Simulation summary

Task: estimate the WC result for Si₂TaTi in Immm (remark: doubtful: it includes the strain energy of another functional's geometry).
Answer: formation energy from the elements -0.45 eV atom⁻¹

Q: What does GGA-PBEsol give for the ordered W₀.₅Mo₀.₅ (001) surface in Pmmm (t_film = 6.7 Å)?
A: The surface energy γ is 3.42 J/m^2.

Task: estimate the r²SCAN result for the point defect Ga_Si (site 1 of 2) in C₂MoSi in P3m1 (25% Ga-doped) (remark: doubtful).
Answer: mean distance between the dopant and its 4 nearest neighbours 1.994 Å

Task: estimate the GGA-PBE result for the anti-NiAs-type niobium nitride (11-20) surface (t_film = 6.0 Å).
Answer: average distance from each atom to its closest neighbor 2.076 Å, slab thickness between the outermost nuclei 4.392 Å and shortest interatomic distance 2.015 Å

Q: What does PBE+D3(BJ) give for an ultrathin sheet of ordered InSe₀.₅S₀.₅ in Cm (1 monolayer)?
A: The cleaving energy is 0.30 J/m^2.

Q: What does GGA-PBEsol give for the (10-10) surface of Sc2InN3 in P-3m1 (5.6 Å film)?
A: The surface energy γ is 2.89 J/m^2.

Q: What does GGA-PBE give for the dicobalt boride (101) surface in I4/mcm (t_film = 6.5 Å)?
A: The average distance from each atom to its closest neighbor is 2.039 Å, the slab thickness between the outermost nuclei is 5.230 Å and the shortest interatomic distance is 1.975 Å.

Task: estimate the vdW-DF-C09 result for Ba₂O₆SnZr in P4/mmm.
Answer: calculated Eg 1.70 eV
Experimentally, BaZr0.5Sn0.5O3 (alloy, Pm-3m) has a band gap of 4.2 eV (UV-vis diffuse reflectance at room temperature).

Task: estimate the GGA-PBE result for the point defect V_Na× (next to 3 Cl and 3 I) in Cl₄I₂Li₃Na₃ in P2/m (supercell of 24 atoms) (remark: doubtful: the moment doesn't fit the electron count, so bands are partly filled on this k-mesh).
Answer: calculated largest gap near EF 3.147 eV and calculated electronic gap between occupied and empty levels 0.000 eV

Q: What does GGA-PBE give for HfS₂Te in P2₁/m?
A: The DOS within ~0.4 eV of EF is 0.086 states/eV per atom.

Task: estimate the LDA result for an ultrathin sheet of Bi₂GeTe₄ in R-3m (1 monolayer).
Answer: CBM depth below vacuum 4.43 eV

Task: estimate the PW91 result for the (010) surface of Al6As2PSb3 in Cm (18.7 Å film).
Answer: calculated Eg 0.48 eV

Q: What does SevenNet-l3i5+D3(BJ) (machine-learned potential) give for the point defect Oᵢ× in lithium oxide in Fm-3m (48-atom host supercell, Li-rich regime)?
A: The ΔEf is 7.59 eV.

Q: What does GGA-PBE give for a (001) slab of stolzite (lead tungstate) (t_film = 12.3 Å)?
A: The valence band maximum below the vacuum level is 7.32 eV.

Q: What does GGA-PBEsol give for the point defect Br_S in K₂MnS₂ in Ibam (25% Br-doped)?
A: The net spin magnetization integrated over the cell is 9 μB and the maximum local spin moment is 3.825 μB.

Task: estimate the HSE06@PBE result for the (0001) surface of alpha-quartz SiO2 in P3221 (10.9 Å film).
Answer: CBM depth below vacuum 4.07 eV
When SiO2 (phase not stated) is measured, the electron affinity is 0.9 eV.

Q: What does GGA-PBEsol give for the (10-10) surface of wurtzite GaP in P63mc (6.6 Å film)?
A: The CBM depth below vacuum is 3.90 eV.
Experimentally, GaP (F-43m) has an electron affinity of 3.7 eV.

Task: estimate the rVV10 result for the point defect F_O (site 4 of 4) in NbO₈TaY₂ in C2 (1/16 substitution).
Answer: net spin magnetization integrated over the cell 1 μB and maximum local spin moment 0.559 μB

Q: What does rev-vdW-DF2 give for a (110) surface slab of lead selenide (≈13-Å-thick layer)?
A: The calculated Eg is 0.83 eV.

Q: What does PBE+D3(BJ) give for the indium nitride (110) surface in F-43m (t_film = 5.3 Å)?
A: The valence band maximum below the vacuum level is 5.15 eV.

Task: estimate the GGA-PBE result for AuIn in P4/mmm.
Answer: cell volume per atom 21.2 Å^3/atom

Q: What does r²SCAN give for a neutral Li-on-In antisite in Li2AgIn in F-43m (32-atom cell)?
A: The mean outward displacement of first-shell atoms from the defect site is -0.035 Å and the largest atomic shift in the host crystal is 0.083 Å.

Q: What does revPBE give for a neutral O interstitial in Sn3Si4 in Cm (42-atom cell, Si-rich) (remark: doubtful: it includes the strain energy of another functional's geometry)?
A: The ΔEf is -3.09 eV.

Task: estimate the SCAN result for the point defect S_P in NaPSn in Cmc2₁ (1 in every 8, with +1% equibiaxial strain parallel to (10-10) in the ordered crystal's frame) (remark: doubtful: it includes the strain energy of another functional's geometry).
Answer: energy of substitution -0.45 eV

Q: What does GGA-PBE give for the point defect V_Pt× (site 1 of 3) in Al₆IrPt₃ in P3m1 (30-atom simulation cell, with respect to the elemental phases) (remark: doubtful: it includes the strain energy of another functional's geometry)?
A: The ΔEf is 2.86 eV.

Task: estimate the GGA-PBEsol result for a neutral C vacancy (next to 6 Ta) in ZrTa3C4 in Pm-3m (32-atom cell).
Answer: mean outward displacement of first-shell atoms from the defect site 0.125 Å and largest atomic shift in the host crystal 0.125 Å

Task: estimate the PW91 result for the point defect Au_Mg (site 3 of 3) in Mg₅O₆Zn in Cmmm (1/20 substitution).
Answer: calculated largest gap near EF 1.259 eV and calculated electronic gap between occupied and empty levels 0.601 eV

Task: estimate the SCAN result for the point defect Ge_Ga in AuGaLi₂ in F-43m (1/8 substitution) (remark: doubtful: it includes the strain energy of another functional's geometry).
Answer: energy of substitution 0.04 eV

Task: estimate the GGA-PBE result for HfGeSiN4 in I212121.
Answer: formation energy from the elements -0.86 eV atom⁻¹

Q: What does rev-vdW-DF2 give for HgS₂Sn in R3m?
A: The lattice parameter a is 4.011 Å, the lattice parameter c is 22.61 Å, the density is 6.065 g/cm3, the average distance from each atom to its closest neighbor is 2.607 Å and the average spacing between adjacent layers is 7.535 Å.

Q: What does GGA-PBEsol give for Ba₄BrClF₄I₂ in I4mm?
A: The formation energy from the elements is -3.14 eV atom⁻¹.

Q: What does PET-MAD-S 1.6 (machine-learned potential) give for divanadium nitride in I4₁/amd?
A: The compression modulus is 241 GPa.